DFT results

At the r²SCAN level, Cd2SSe (space group #24) (+2% equibiaxial strain in (001)) shows a lattice parameter a of 6.131 Å, a cell parameter along the b axis of 6.132 Å, a length of lattice vector c of 23.29 Å, a density of 5.097 g/cc, a mean nearest-neighbor separation of 2.584 Å and a shortest S–neighbor distance in the first coordination shell of 2.559 Å.
According to GGA-PBE, Zn2SiO4-II (-3% equibiaxial strain in (001)) has a lattice parameter a of 6.909 Å, a length of lattice vector c of 6.779 Å, a density of 4.575 g/cc, a mean nearest-neighbor separation of 1.745 Å, a shortest O–neighbor distance in the first coordination shell of 1.652 Å and a distance from O to its farthest first-shell neighbor of 1.652 Å. Measurements on unstrained Zn2SiO4 (I-42d) find a = 7.007, c = 6.464 Å (diffraction structure refinement). Measurements on unstrained Zn2SiO4 (willemite, R-3) find a density of 4 g/cm³ (specific gravity of mineral).
According to rVV10, BN (space group #194) (+0.5% equibiaxial strain in (0001)) has a lattice parameter a of 2.528 Å, a density of 2.223 g/cc, a mean nearest-neighbor separation of 1.460 Å, a shortest B–neighbor distance in the first coordination shell of 1.460 Å, a distance from B to its farthest first-shell neighbor of 1.460 Å and an ε⊥ (normal to the (0001) plane) of 0.086 %. As measured, unstrained BN (hexagonal (h-BN), P63/mmc) has a = 2.504, c = 6.661 Å. As measured, unstrained BN (hexagonal, P63/mmc) has a density of 2.27 g/cm³ (ceramic, sintered).
At the GGA-PBEsol level, Ni2CoFe (space group #51) (+1.6% equibiaxial strain in (001)) shows a lattice parameter a of 4.998 Å, a cell parameter along the b axis of 3.531 Å, a length of lattice vector c of 4.888 Å, a density of 8.939 g/cc, a mean nearest-neighbor separation of 2.438 Å and a shortest Co–neighbor distance in the first coordination shell of 2.444 Å.
According to GGA-PBEsol, C15 Cu2Mg has a lattice parameter a of 6.944 Å, a density of 6.006 g/cc and a mean nearest-neighbor separation of 2.596 Å. In experiments on it, a = 7.03 Å (C15 (Cu2Mg type)) and the density is 5.7924 g/cm³ (single crystal, 200 K).
At the GGA-PBEsol level, CoNiSi2 (space group P21) (-1.2% uniaxial strain along [100]) shows a lattice parameter a of 4.360 Å, a cell parameter along the b axis of 4.437 Å, a length of lattice vector c of 4.442 Å, a density of 6.717 g/cc, a mean nearest-neighbor separation of 2.314 Å and a shortest Ni–neighbor distance in the first coordination shell of 2.327 Å.
According to GGA-PBEsol, Hf2TiN3 (space group Immm) (+3% biaxial strain in the (010) plane) has a lattice parameter a of 3.219 Å, a cell parameter along the b axis of 4.361 Å, a length of lattice vector c of 9.634 Å, a density of 10.97 g/cc, a mean nearest-neighbor separation of 2.181 Å and a distance from Ti to its farthest first-shell neighbor of 2.284 Å.
According to GGA-PBE, HfZrO4 (space group P4/mmm) has a lattice parameter a of 3.603 Å, a length of lattice vector c of 5.096 Å, a density of 8.378 g/cc and a mean nearest-neighbor separation of 2.202 Å.
At the GGA-PBEsol level, In2SbCl (space group Pmn21) shows a lattice parameter a of 4.522 Å, a cell parameter along the b axis of 9.245 Å, a length of lattice vector c of 5.496 Å, a density of 5.591 g/cc, a mean nearest-neighbor separation of 2.703 Å and a shortest In–neighbor distance in the first coordination shell of 2.596 Å.
At the GGA-PBEsol level, WTa (space group #65) (uniaxially strained by -1.5% along [100]) shows a lattice parameter a of 3.158 Å, a cell parameter along the b axis of 4.584 Å, a length of lattice vector c of 4.543 Å, a density of 18.42 g/cc, a mean nearest-neighbor separation of 2.766 Å and a shortest W–neighbor distance in the first coordination shell of 2.766 Å.
According to PBE+U, HgPtGd (space group #62) has a lattice parameter a of 7.399 Å, a cell parameter along the b axis of 4.106 Å and a length of lattice vector c of 8.935 Å.
According to GGA-PBEsol, Pb3Si4C5Ge2 (space group #8) (remark: doubtful) has a lattice parameter a of 14.59 Å.